DFT results

* AuScZr2O6 in Pmm2, No. 25: PBEsol atomic volume 14.0 Å³/atom
* MnRuO3 in R3c, No. 161, (0001) in-plane biaxial strain of +2%: PBE atomic volume 10.5 Å³/atom
* LaRu3Si2 in P6/mmm: PBEsol atomic volume 16.3 Å³/atom [experimental value: LaRu3Si2 (P63/m): volume 16.55 Å³/atom (diffraction)]
* GaAlAs2 in Cm, -0.8% biaxial strain in the (100) plane: GFN1-xTB (tight binding) atomic volume 22.5 Å³/atom
* NaNdO2 in I4_1/amd, No. 141: PBE atomic volume 15.5 Å³/atom
* B1 PbSe: PBE+rVV10L atomic volume 29.4 Å³/atom [experimental value: volume 28.67 Å³/atom (298 K, diffraction)]
* Ba2SrTi3O9 in P4mm, No. 99, (001) in-plane biaxial strain of +0.8%: PBEsol atomic volume 12.5 Å³/atom
* RhGe in P6_3mc, No. 186: PBE atomic volume 20.7 Å³/atom [experimental value: RhGe (Pnma): volume 15.01 Å³/atom (diffraction)]
* Si6Ge5C in Cm, No. 8: SevenNet-0 (machine-learned potential) atomic volume 19.5 Å³/atom
* ordered InTe0.5S0.5 in Fmmm, No. 69: PBEsol atomic volume 28.1 Å³/atom
* ordered Ge0.75Si0.25 in P-3m1, No. 164, [0001] axis strained uniaxially by +1.6%: GFN1-xTB (tight binding) atomic volume 23.9 Å³/atom
* C14 Laves phase TiFe2, (0001) in-plane biaxial strain of -1.5%: EAM (force field) atomic volume 13.0 Å³/atom [experimental value: unstrained TiFe2 (P63/mmc): volume 13.00 Å³/atom (diffraction)]
* Nb2TiRe in P2/m, No. 10, (001) in-plane biaxial strain of +1.2%: PBEsol atomic volume 16.4 Å³/atom
* rutile HfO2: PBEsol atomic volume 12.3 Å³/atom [experimental value: HfO2 (P21/c): volume 11.53 Å³/atom (diffraction)]
* Sr2BiTaO6 in Pmm2, No. 25: rVV10 atomic volume 17.1 Å³/atom
* ordered W0.25Mo0.75Te2 in Imm2, No. 44, at 3 GPa: r2SCAN+rVV10 atomic volume 24.2 Å³/atom
* Ni2AuSn in Cmcm, +1.2% uniaxial strain along [100]: PET-MAD-S 1.6 (machine-learned potential) atomic volume 14.5 Å³/atom
* L12 Ag3Au in Pm-3m: PBEsol atomic volume 16.7 Å³/atom
* Hf3Nb3Al2C4 in P3m1, No. 156, at 8 GPa: SevenNet-0 (machine-learned potential) atomic volume 14.0 Å³/atom
* Heusler TiFe2Sn, (001) in-plane biaxial strain of -1%: PBEsol atomic volume 13.1 Å³/atom [experimental value: unstrained TiFe2Sn (Fm-3m): volume 14.01 Å³/atom (diffraction)]
* rock-salt HfN: LAK atomic volume 11.8 Å³/atom [experimental value: volume 11.53 Å³/atom (diffraction)]
* MoSeTe in P-3m1, No. 164, (0001) in-plane biaxial strain of +1.2%: rev-vdW-DF2 atomic volume 23.3 Å³/atom
* TaNb2TiCo8 in P3m1, +1% uniaxial strain along [0001]: PET-OMat-S (machine-learned potential) atomic volume 12.6 Å³/atom
* In4N3As in Pmm2, No. 25, at 10 GPa: PET-OMat-S (machine-learned potential) atomic volume 17.2 Å³/atom
* Sc2LuAlO6 in P-6m2, No. 187: SevenNet-0 (machine-learned potential) atomic volume 12.1 Å³/atom
* InGeSbTe4 in I-4m2: r2SCAN atomic volume 31.2 Å³/atom
* ordered PbSe0.25S0.75 in Pm-3m, No. 221: PBE atomic volume 27.9 Å³/atom
* ordered HfSn0.5Ge0.5O4 in Immm, No. 71, at 10 GPa: r2SCAN atomic volume 11.2 Å³/atom
* ScRh6C2Se2 in Pm, No. 6: PET-MAD-S 1.6 (machine-learned potential) atomic volume 14.5 Å³/atom
* Ge3SiO8 in P2, +4.5% uniaxial strain along [100]: PBE atomic volume 9.3 Å³/atom
* zinc-blende Si0.5Ge0.5 in F-43m, No. 216: MACE-MPA-0 (machine-learned potential) atomic volume 21.7 Å³/atom
* PtCu2Al6 in I4/mmm, No. 139, at 3 GPa: MS2 atomic volume 15.8 Å³/atom